Computed values

We ran HISS on Mg₂AgGaSe₄ (100) (space group I-42m) (11.9-Å-thick slab) and found that its calculated smallest direct gap is 2.403 eV.
When the (100) surface of Na2ZnSiSe4 (space group I-4) (13.3 Å film) is calculated with HSE06, the calculated smallest direct gap is 3.282 eV.
We ran rVV10 on a sheet of ZnPSeS₂ (space group C2/m) (2-layer stack) and found that its calculated smallest direct gap is 1.809 eV.
We ran optPBE-vdW on Hf₂TiS₄Se₂ (space group C2/m) and found that its calculated smallest direct gap is 0.375 eV.
When a sheet of AuInTe₂ (space group Pccm) (2-layer stack) is calculated with r2SCAN+D3(BJ), the calculated smallest direct gap is 1.655 eV.
When RbSr₂TaO₅ (010) (space group Immm) (12.5-Å-thick slab) is calculated with HSE06, the calculated smallest direct gap is 3.090 eV.
We ran HSE12 on AgZnGaTe₃ (010) (space group Cm) (10.8-Å-thick slab) and found that its calculated smallest direct gap is 2.324 eV.
We ran HSE06 on PbCdSnTe₃ (100) (space group Imm2) (4.4-Å-thick slab) (remark: doubtful: the k-points may have missed a band edge, or a crossing of bands) and found that its calculated smallest direct gap is 1.871 eV.
When Y₂Ge₃N₄O₃ (100) (space group P-42₁m) (7.8-Å-thick slab) is calculated with PBEsol, the calculated smallest direct gap is 0.871 eV.
When a (110) film of TaOsSb (ca. 13 Å thick, in the ordered crystal's own setting) is calculated with HISS+SOC, the calculated smallest direct gap is 0.585 eV.
When BiSb3Te6 (space group P21/m) is calculated with HSE06, the calculated smallest direct gap is 0.776 eV. As measured, BiSb3Te6 (alloy, R-3m) has a band gap of 0.17 eV (FTIR absorption edge).
When Sn₂Ge₃SeTe₄ (11-20) (space group R3m) (6.4-Å-thick slab) is calculated with r²SCAN, the calculated smallest direct gap is 0.871 eV.
When In₄GaN₅ (100) (space group Imm2) (3.4-Å-thick slab) is calculated with HSE06, the calculated smallest direct gap is 2.465 eV. In the lab, Ga0.2In0.8N (alloy, P63mc) shows a band gap of 0.98 eV (film, 10 K, photoluminescence).
When the (010) surface of Cd4HgTe5 (space group Cm) (6.9 Å film) is calculated with HSE06, the calculated smallest direct gap is 2.039 eV. When bulk Cd4HgTe5 (alloy, F-43m) is measured, the band gap is 1.05 eV (300 K, optical transmission).
When the (001) surface of BaSnS3 (space group Pnma) (7.3 Å film) is calculated with LDA, the calculated smallest direct gap is 1.028 eV.
When LiSeAsS (010) (space group Cm) (10.6-Å-thick slab) is calculated with PBEsol, the calculated smallest direct gap is 1.009 eV.